formula & symmetry & case & theory & remark & volume [Å³/atom] & experiment \\
\hline
B$_{3}$P$_{2}$Sb & P$\bar{4}$m2 & - & GGA-PBEsol & - & 13.5 & - \\
AgYS2 & I41/amd & - & optB88-vdW & - & 22.2 & - \\
GaPtW$_{6}$ & Pm$\bar{3}$ & - & OFR2 & - & 15.4 & - \\
AuCaSi & P4/nmm & - & DFT-LDA & - & 20.6 & - \\
WRuN2 & P3m1 & - & HSE06 hybrid DFT & doubtful: it relaxed to a cell whose proportions differ from the given one's by over 8% & 11.6 & - \\
ordered In$_{0.75}$Ga$_{0.25}$Sb & P$\bar{4}$m2 & - & GGA-PBEsol & - & 33.1 & - \\
O$_{8}$ScV$_{2}$Y & I$\bar{4}$ & - & SevenNet-0 (machine-learned potential) & - & 11.5 & - \\
Al & Fm$\bar{3}$m & - & EAM (force field) & - & 16.6 & volume 16.60 Å³/atom (diffraction) \\
ordered Cs$_{0.5}$K$_{0.5}$Br & R$\bar{3}$m & - & r2SCAN meta-GGA & - & 42.1 & - \\
stannite-type Cu$_{2}$SiTe$_{4}$Zn & - & - & MS1 & - & 26.2 & - \\
AsGa & P6$_{3}$/mmc & - & r2SCAN meta-GGA & - & 19.1 & AsGa (F-43m): volume 22.59 Å³/atom (diffraction) \\
C$_{4}$Co$_{4}$Lu$_{3}$Y & I$\bar{4}$2m & - & BEEF-vdW & - & 14.6 & - \\
AlN$_{3}$Sc$_{2}$ & P2$_{1}$/m & - & PET-OMAD-S (machine-learned potential) & - & 10.2 & - \\
ordered Cd$_{0.75}$Hg$_{0.25}$S$_{0.5}$Te$_{0.5}$ & R3m & - & r2SCAN meta-GGA & - & 30.2 & - \\
AlAsIn$_{2}$Sb$_{2}$ & P3m1 & - & N12 & - & 30.4 & - \\
ordered Mo$_{0.25}$W$_{0.75}$ & Immm & biaxially strained by +1% in the (010) plane & HSEsol & - & 15.6 & - \\
TiZrCGe & P-6m2 & - & HSE12s & - & 14.7 & - \\
IrB & P4/nmm & - & HSEsol & - & 10.4 & - \\
AlMo$_{2}$N$_{4}$Zr & P3m1 & - & PET-OMAD-S (machine-learned potential) & - & 12.1 & - \\
PtScY & P4/nmm & - & GGA-PBEsol & - & 22.5 & - \\
S$_{2}$Sc$_{2}$Te & R3m & - & DFT-LDA & - & 21.5 & - \\
InZr$_{3}$ & Pm$\bar{3}$n & - & GGA-PBEsol & - & 21.7 & InZr3 (Pm-3m): volume 22.18 Å³/atom (diffraction) \\
trigonal NbWTiC$_{3}$ & P3m1 & - & HISS+SOC & - & 13.0 & - \\
Ba$_{2}$O$_{6}$TaTi & Fm$\bar{3}$m & - & TPSS & - & 13.4 & - \\
SiSn & R-3m & +1% uniaxial strain along [0001] & LAK & - & 28.4 & - \\
CuMo$_{3}$ & P2/m & - & HSE06 hybrid DFT & - & 14.7 & - \\
N$_{9}$Sb & R$\bar{3}$ & external pressure of 2 GPa & r2SCAN+D3(BJ) & - & 13.1 & - \\
ordered TiTaSi$_{0.25}$Ge$_{0.75}$ & Amm2 & biaxially strained by +2.4% in the (100) plane & r2SCAN-L & - & 17.7 & - \\
Li3SbS4 & I-42m & - & r2SCAN+D3(BJ)-ATM & - & 21.3 & - \\
MgHfAuZn & F-43m & - & MS-PBEl & - & 17.7 & - \\
ordered AlP$_{0.5}$Sb$_{0.5}$ & R3m & external pressure of 1 GPa & SevenNet-l3i5 (machine-learned potential) & - & 24.8 & - \\
AuO$_{2}$Sr & C2/m & - & DFT-LDA & - & 14.9 & - \\